Simulation summary

## BaSi [Cmcm]
PBE results
unit-cell edge length a: 5.053 Å
b-axis length: 12.15 Å
unit-cell edge length c: 4.152 Å
density: 4.311 g/cc
mean NN distance: 2.962 Å
closest atom–atom distance: 2.507 Å
measured: a = 5.028, b = 11.929, c = 4.131 Å (diffraction, on the paper's own axes), density 4.433 g/cm³ (X-ray)

## NaLiNb2O6 [R3]
PBE results
unit-cell edge length a: 5.323 Å
unit-cell edge length c: 15.10 Å

## NiAs-type chromium monotelluride
PBE results
unit-cell edge length a: 4.128 Å
unit-cell edge length c: 6.293 Å
density: 6.422 g/cc
mean NN distance: 2.856 Å
closest atom–atom distance: 2.856 Å
measured: a = 3.998, c = 6.254 Å (NiAs type)

## B20 cobalt monosilicide, substitutional In impurity at the Si site (In_Si), substitution level 1/16
PBE results
unit-cell edge length a: 4.474 Å
avg. dopant–NN distance (13 neighbors): 2.654 Å
change in cell volume per atom: 3.021 %

## HfZrSi2O8 [I-4m2, No. 119], substitutional Ga impurity at the Si site (Ga_Si) (site 2 of 2), 25% Ga substitution
PBEsol results
unit-cell edge length a: 6.618 Å
unit-cell edge length c: 6.105 Å
avg. dopant–NN distance (4 neighbors): 1.812 Å
change in cell volume per atom: 2.867 %

## LaMnSi [P4/nmm]
PBE results
unit-cell edge length a: 4.011 Å
unit-cell edge length c: 7.810 Å
density: 5.867 g/cc
mean NN distance: 2.630 Å
closest atom–atom distance: 2.417 Å
measured: a = 4.181 Å

## HfNbC2 [R-3m, No. 166]
PBE results
unit-cell edge length a: 3.219 Å
unit-cell edge length c: 15.84 Å

## RbNaH2 [P4/mmm]
r²SCAN results
unit-cell edge length a: 3.927 Å
unit-cell edge length c: 5.563 Å

## Ru2RhPt [Pmm2, No. 25], substitutional Au impurity at the Ru site (Au_Ru) (next to 2 Pt, 4 Rh and 6 Ru), 6.25% Au substitution
PBEsol results
unit-cell edge length a: 2.718 Å
b-axis length: 4.359 Å
unit-cell edge length c: 4.697 Å
avg. dopant–NN distance (12 neighbors): 2.755 Å
change in cell volume per atom: 0.869 %

## Ge5Si7 [P3m1, No. 156]
PBE results
unit-cell edge length a: 3.942 Å
unit-cell edge length c: 19.31 Å

## fluorite calcium fluoride, substitutional S impurity at the F site (S_F), substitution level 1/16
PBEsol results
unit-cell edge length a: 5.520 Å
avg. dopant–NN distance (4 neighbors): 2.554 Å
change in cell volume per atom: 6.843 %

## LaAuGe [P63mc, No. 186]
PBE results
unit-cell edge length a: 4.539 Å
unit-cell edge length c: 8.105 Å
measured: a = 4.462, c = 8.161 Å (diffraction)

## TiNbC2 [P4/mmm, No. 123]
LDA results
unit-cell edge length a: 3.084 Å
unit-cell edge length c: 4.344 Å
density: 6.621 g/cc
mean NN distance: 2.172 Å
average nearest-neighbor distance around C (CN = 6): 2.178 Å

## rhombohedral lanthanum aluminum oxide, substitutional Cd impurity at the Al site (Cd_Al), substitution level 1/8
PBEsol results
unit-cell edge length a: 5.443 Å
unit-cell edge length c: 13.18 Å
avg. dopant–NN distance (6 neighbors): 2.135 Å
change in cell volume per atom: 4.456 %

## GaAlP2 [P-4m2, No. 115]
PBE results
unit-cell edge length a: 3.896 Å
unit-cell edge length c: 5.504 Å
density: 3.153 g/cc
mean NN distance: 2.383 Å
average nearest-neighbor distance around P (CN = 4): 2.385 Å

## magnesium orthosilicate (Mg2SiO4) [Fd-3m, No. 227], substitutional Al impurity at the Si site (Al_Si), substitution level 1/4
PBEsol results
unit-cell edge length a: 8.130 Å
avg. dopant–NN distance (4 neighbors): 1.793 Å
change in cell volume per atom: 1.984 %

## CuZn [R-3m, No. 166], substitutional Mg impurity at the Zn site (Mg_Zn), substitution level 1/16
PBEsol results
unit-cell edge length a: 2.623 Å
unit-cell edge length c: 12.51 Å
avg. dopant–NN distance (12 neighbors): 2.637 Å
change in cell volume per atom: 0.994 %

## B2 cobalt aluminide
PBE results
unit-cell edge length a: 2.852 Å
density: 6.151 g/cc
mean NN distance: 2.470 Å
average nearest-neighbor distance around Al (CN = 8): 2.470 Å
measured: a = 2.85 Å (CsCl type), density 6.07 g/cm³ (pycnometric)

## Ge2SiN4 [Pm, No. 6], substitutional O impurity at the N site (O_N) (site 3 of 8), substitution level 1/16
PBEsol results
unit-cell edge length a: 7.965 Å
b-axis length: 3.040 Å
unit-cell edge length c: 7.943 Å
avg. dopant–NN distance (3 neighbors): 1.895 Å
change in cell volume per atom: 1.627 %

## MnFe2Ni [Pmmm, No. 47]
PBE results
remark: doubtful
unit-cell edge length a: 2.502 Å
b-axis length: 3.612 Å
unit-cell edge length c: 4.997 Å
density: 8.288 g/cc
mean NN distance: 2.489 Å
closest atom–atom distance: 2.479 Å

## GaBNSb [R3m]
rev-vdW-DF2 results
unit-cell edge length a: 3.495 Å
unit-cell edge length c: 17.47 Å

## Cd2Zn2S3Se [Pm, No. 6]
PBE results
unit-cell edge length a: 6.729 Å
b-axis length: 4.050 Å
unit-cell edge length c: 7.017 Å
β (conventional cell): 90.03 degrees

## skippenite (Bi2Se2Te) [R-3m], As substituting for Te, 25% As
PBE+D3(BJ) results
unit-cell edge length a: 4.184 Å
unit-cell edge length c: 28.60 Å
avg. dopant–NN distance (6 neighbors): 3.066 Å
change in cell volume per atom: -2.922 %

## PtPdGeSi [P21/m]
PBEsol results
unit-cell edge length a: 5.617 Å
b-axis length: 3.607 Å
unit-cell edge length c: 6.080 Å
density: 10.84 g/cc
mean NN distance: 2.446 Å
β (conventional cell): 90.01 degrees